DFT results

When AlCo2IrTi2 in Amm2, #38 (under biaxial strain of +0.75% in the (100) plane) is calculated with PBEsol, the longest Al bond length in the first coordination shell is 2.789 Å and the strain along the (100) plane normal is -0.850 %.
We ran r²SCAN on Ba3Cr4O12Sr in Pmmm, #47 and found that its magnetization M is 0.40 μB/atom.
When ZnSnO3 in Cm is calculated with MACE-MPA-0 (machine-learned potential), the arithmetic mean of the Voigt and Reuss shear moduli is 33.80 GPa, the modulus of elasticity (Hill average) is 90.93 GPa, the Hill-averaged Poisson ratio is 0.345, the polycrystalline longitudinal sound velocity is 4.929 km/s, the aggregate shear-wave velocity VS is 2.398 km/s and the θD^el is 340.1 K.
We ran LDA on AuInTe2 in P-6m2, #187 (P = 2 GPa) and found that its density of states N(E) averaged over approximately EF ± 0.4 eV is 0.457 states/eV per atom.
We ran PBEsol on PdTe2 in Pa-3 (at 2 GPa) and found that its atomic volume is 23.4 Å³ per atom. Experimentally, PdTe2 (P-3m1) at ambient pressure has a volume of 23.90 Å³/atom (113 K, diffraction).
We ran PBE on N2TiZr in P-6m2, #187 and found that its atomic volume is 10.9 Å³ per atom.
We ran WC on MgO4SnZn2 in P3m1, #156 and found that its calculated bandgap energy is 0.00 eV.
We ran WC on Ge2WZr in P-6m2, #187 and found that its calculated bandgap energy is 0.00 eV.
When CaCr2O6Sr2 in I4/mmm, #139 is calculated with r²SCAN, the largest on-site spin moment is 2.810 μB.
We ran PBEsol on S3SeSn2 in Ima2, #46 (under biaxial strain of -1% in the (001) plane) and found that its a-axis length is 7.402 Å, its length of lattice vector b is 10.35 Å, its unit-cell parameter c is 7.391 Å, its density is 4.841 g/cm^3, its average nearest-neighbor distance is 2.587 Å and its shortest center-to-vertex distance in the Sn coordination polyhedron is 2.567 Å.
When GeSiN2O in Cc is calculated with PBE (remark: doubtful: it includes the strain energy of another functional's geometry), the ΔEf is -1.00 eV/atom.
When Ni3RuSi8 in Cmmm, #65 is calculated with GFN1-xTB (tight binding) (remark: without LO-TO splitting), the top zone-centre optical mode is 306 cm⁻¹.
When CsLiNbO6Ta in R3m, #160 is calculated with PBEsol, the electron band mass is 1.03 m_e.
We ran PBE on O3-NaVS2 in R-3m (on the lattice of NaCrS2) and found that its magnetization M is 0.50 μB/atom.
When AlGaPSb in R3m, #160 is calculated with PET-OMAD-S+D3(BJ) (machine-learned potential), the atomic volume is 23.4 Å³ per atom.
We ran PBEsol on cubic perovskite calcium zirconium oxide and found that its ΔEf is -3.23 eV/atom. Experiment gives CaZrO3 (Pnma) a formation enthalpy of -3.6591 eV/atom (298 K).